First-principles data

Compound	Symmetry	System	Method	Result	observed
zirconium germanate	I41/a	-	an independent-particle absorption spectrum (r2SCAN, shifted to HSE06's gap)	calculated blueshift of the optical absorption onset from the electronic band gap 0.25 eV; optical birefringence at 589 nm 0.051; 589 nm refractive index 2.06	-
gadolinium nickel oxide Gd2Ni2O5	Cc	temperature: 300	r2SCAN+U	4-phonon to total scattering rate ratio τ_4ph⁻¹/τ_tot⁻¹ for heat-carrying modes (phonon BTE, r2SCAN+U, 300 K) 4.0 %; r2SCAN+U BTE phonon MFP at 50% thermal conductivity accumulation at 300 K 41.3 nm	-
Ba2 In1 Sb1 Se5	Cmc21	-	r2SCAN+rVV10	wavenumber of the softest optical phonon -34 1/cm; top of the phonon spectrum at Γ with the LO–TO correction applied 236 1/cm	-
niobium tin carbide MAX phase	-	-	r2SCAN	shear modulus μ 84 GPa; modulus of elasticity in tension 215 GPa	Young's modulus = 216 GPa